Calculated properties

At the MACE-MPA-0 (machine-learned potential) level, TaMoZnPt (Pmmm) (remark: without LO-TO splitting) shows a maximum zone-center phonon frequency (no LO-TO splitting) of 209 cm-1. At the DFT (r2SCAN) level, Ta3GeC (Cmcm) (remark: without LO-TO splitting) shows a maximum zone-center phonon frequency (no LO-TO splitting) of 727 cm-1. According to DFT-PBEsol, GeHfO4 (P2_1/c) (remark: without LO-TO splitting) has a maximum zone-center phonon frequency (no LO-TO splitting) of 789 cm-1. According to hybrid DFT (HSE06), HfYB4 (Pmmm) (remark: without LO-TO splitting) has a maximum zone-center phonon frequency (no LO-TO splitting) of 828 cm-1. At the BEEF-vdW level, BaSrCu2S2F2 (P4mm) (remark: without LO-TO splitting) shows a maximum zone-center phonon frequency (no LO-TO splitting) of 291 cm-1. According to DFT (r2SCAN), AgAlS2 (P6_3/mmc) (remark: without LO-TO splitting) has a maximum zone-center phonon frequency (no LO-TO splitting) of 494 cm-1. At the DFT-PBEsol level, Na2RuBr6 (Fm-3m) (remark: without LO-TO splitting) shows a maximum zone-center phonon frequency (no LO-TO splitting) of 254 cm-1. According to DFT-PBEsol, Y2AlN3 (Immm) (+1.6% biaxial strain in the (010) plane) (remark: without LO-TO splitting) has a maximum zone-center phonon frequency (no LO-TO splitting) of 556 cm-1. According to vdW-DF-cx, AgAl4 (I4/mmm) (remark: without LO-TO splitting) has a maximum zone-center phonon frequency (no LO-TO splitting) of 318 cm-1. According to DFT-PBEsol, TiW2CN2 (P3m1) (remark: without LO-TO splitting) has a maximum zone-center phonon frequency (no LO-TO splitting) of 737 cm-1. Experiment gives ZnGeAs2 (I-42d) at ambient pressure a highest zone-centre phonon of 276 cm⁻¹ (room-temperature micro-Raman). According to rev-vdW-DF2, chalcopyrite ZnGeAs2 (at 2 GPa) (remark: without LO-TO splitting) has a maximum zone-center phonon frequency (no LO-TO splitting) of 267 cm-1. According to DFT-PBEsol, Cd3PBrI2 (Pm) (+0.75% uniaxial strain along [010]) (remark: without LO-TO splitting) has a maximum zone-center phonon frequency (no LO-TO splitting) of 346 cm-1. At the DFT-PBEsol level, Ru2RhAl3 (Cmmm) (on the lattice of Ru2NiAl3) (remark: without LO-TO splitting) shows a maximum zone-center phonon frequency (no LO-TO splitting) of 376 cm-1. According to DFT (r2SCAN), LaGa6AlN8 (P-42m) (remark: without LO-TO splitting) has a maximum zone-center phonon frequency (no LO-TO splitting) of 735 cm-1. According to DFT (r2SCAN), CsRbMg2Bi2 (P4mm) (remark: without LO-TO splitting) has a maximum zone-center phonon frequency (no LO-TO splitting) of 242 cm-1. According to DFT-PBEsol, Li5NBr2 (Immm) (+1.12% shear strain between [010] and [100]) (remark: without LO-TO splitting) has a maximum zone-center phonon frequency (no LO-TO splitting) of 661 cm-1.